Task: estimate the DFT-HSE06 result for Mn2CoGa in F-43m (remark: doubtful).
Answer: atomic volume 14.8 Å³/atom

Q: What does HSEsol+SOC give for PdCoO2 delafossite (+0.8% (10-10) biaxial strain)?
A: The density of electronic states g(E) within roughly 0.2 eV on either side of the Fermi level is 0.075 states/eV per atom, the strain energy is 2.313 meV atom⁻¹ and the mean in-plane normal stress in the tension-positive convention is 4.636 GPa.

Q: What does r2SCAN+rVV10 give for KFeF6 in R-3m?
A: The atomic volume is 13.3 Å³/atom.

Task: estimate the DFT-HSE06 result for Sc4GeSe2P in P2/m.
Answer: atomic volume 20.1 Å³/atom

Q: What does r2SCAN-L give for CaZrBi2 in R-3m (-1.2% uniaxial strain along [1-100])?
A: The density of electronic states g(E) within roughly 0.2 eV on either side of the Fermi level is 0.244 states/eV per atom and the mean Fermi velocity ⟨vF⟩ is 5.199 10⁵ m/s.

Q: What does mBEEF give for AuSn2 in C2/m (remark: doubtful: it relaxed to a cell whose proportions differ from the given one's by over 8%)?
A: The atomic volume is 23.4 Å³/atom.
Experimentally, AuSn2 (Pbca) has a volume of 23.88 Å³/atom (diffraction).

Task: estimate the AM05 result for MgCd2S2Te in P3m1 (at a pressure of 3 GPa).
Answer: calculated Eg^dir 0.261 eV

Task: estimate the DFT-PBEsol result for CaAl2O4 in P21/m (uniaxial strain ∥ [100]: +2.4%, transverse dimensions constant).
Answer: low-frequency dielectric constant 11.2

Q: What does r2SCAN+SOC give for TiNbMoAl in P4mm (applied [001]–[110] shear of +3.6%)?
A: The density of electronic states g(E) within roughly 0.2 eV on either side of the Fermi level is 0.466 states/eV per atom, the mean Fermi velocity ⟨vF⟩ is 2.949 10⁵ m/s, the strain energy is 5.161 meV atom⁻¹ and the shear component of the stress tensor is 2.690 GPa.

Task: estimate the DFT-r2SCAN result for MgCd3Te3S in Cm (remark: without LO-TO splitting).
Answer: highest-frequency Γ mode without LO–TO splitting 320 cm^-1

Task: estimate the DFT-PBEsol result for In4AsSb3 in I-42m.
Answer: formation enthalpy -0.10 eV/atom

Q: What does HISS give for Ti2CuPdAl2 in C2/m (remark: doubtful)?
A: The atomic volume is 15.2 Å³/atom.

Task: estimate the PBEsol+DMFT result for NiMoO3 in R-3 (-1% (0001) biaxial strain).
Answer: largest local d moment surviving at long times in the paramagnet 1.710 Bohr magnetons and maximum equal-time d-shell moment 1.829 Bohr magnetons

Task: estimate the HSE06+D3 result for α-N in Pa-3 (at a pressure of 3 GPa) (remark: doubtful: the result may have an error that comes from the set-up or the analysis).
Answer: lowest ω_opt(Γ) (< 0 if imaginary) 23.71 cm^-1

Q: What does PET-OMAD-S (machine-learned potential) give for zinc-blende InN?
A: The longitudinal wave velocity of the polycrystalline aggregate is 5.382 km s⁻¹, the S-wave velocity of the polycrystalline material is 2.739 km s⁻¹ and the Debye characteristic temperature from elastic data is 366.2 K.
As measured, InN (P63mc) has a Debye temperature of 660 K (298 K).

Q: What does TM give for HfPt2 in Fmmm?
A: The atomic volume is 16.8 Å³/atom.

Task: estimate the DFT-r2SCAN result for HfZrMoCo in P4mm.
Answer: total magnetic moment per atom 0.11 Bohr magnetons per atom

Q: What does DFT-HSE06 give for stannite Ag2ZnGeS4?
A: The conduction-band effective mass is 0.20 m₀.

Q: What does r2SCAN+SOC give for ZrRhPdAg in Pmmm?
A: The atomic volume is 16.3 Å³/atom.

Task: estimate the DFT-r2SCAN result for Ba2SnPbO6 in Fm-3m (remark: doubtful: the cell and its end members may not have kept one structure).
Answer: mixing energy relative to BaSnO3 and BaPbO3 in the Pm-3m structure 2.429 meV atom⁻¹

Q: What does mBJ give for Mg4SSe3 in Pm-3m (uniaxial strain ∥ [110]: +0.8%)?
A: The calculated E_gap is 2.85 eV.

Task: estimate the PET-OMat-S+D3(BJ) (machine-learned potential) result for BeZn3S4 in P-43m.
Answer: atomic volume 18.0 Å³/atom

Task: estimate the DFT-PBEsol result for TaSiP in P4/nmm (remark: without LO-TO splitting).
Answer: highest-frequency Γ mode without LO–TO splitting 474 cm^-1

Task: estimate the DFT-r2SCAN result for Mg2Hg3S4Te in R3m.
Answer: crystal density 5.632 g/cm^3, average nearest-neighbor distance ⟨dNN⟩ 2.551 Å, a 4.228 Å, c 51.77 Å and avg. NN distance at the Hg site (4 neighbors) 2.577 Å

Task: estimate the DFT-HSE06 result for Heusler MgNi2In in Fm-3m.
Answer: density of electronic states g(E) within roughly 0.2 eV on either side of the Fermi level 0.415 states/eV per atom and mean Fermi velocity ⟨vF⟩ 8.357 10⁵ m/s

Task: estimate the MACE-MPA-0 (machine-learned potential) result for Ti3Ni2Zn3 in P-62m.
Answer: atomic volume 14.6 Å³/atom

Q: What does r2SCAN+D3(BJ)+SOC give for Hf2TeSeS8 in P-1?
A: The directionally averaged hole effective mass (harmonic mean) is 0.321 m₀.

Q: What does DFT-PBEsol give for Mg2SnSiN4 in I-42m (uniaxial strain ∥ [100]: -3%)?
A: The lowest ω_opt(Γ) (< 0 if imaginary) is 195.7 cm^-1, the ⟨ε∞⟩ is 5.417 and the directionally averaged long-wavelength refractive index is 2.328.

Task: estimate the r2SCAN+D3(BJ) result for ZnTe in P-3m1 (remark: doubtful: two programs disagree under rev-vdW-DF2).
Answer: c 7.133 Å

Q: What does SevenNet-0 (machine-learned potential) give for In4NPAs2 in R3m (uniaxial strain ∥ [1-100]: +1%)?
A: The atomic volume is 25.2 Å³/atom.

Task: estimate the DFT-PBEsol result for BaLaCu4 in P6/mmm.
Answer: lowest ω_opt(Γ) (< 0 if imaginary) 54.99 cm^-1, ρph(300 K) in the ab plane 23.47 micro-ohm cm, phonon contribution to the c-axis resistivity at 300 K 71.92 micro-ohm cm, electron-phonon coupling strength λ 0.406 and conduction-electron mean free path at 300 K 5.648 nm

Q: What does DFT-PBEsol give for V4Ta in R-3m?
A: The intrinsic resistivity at 300 K is 37.5 micro-ohm cm.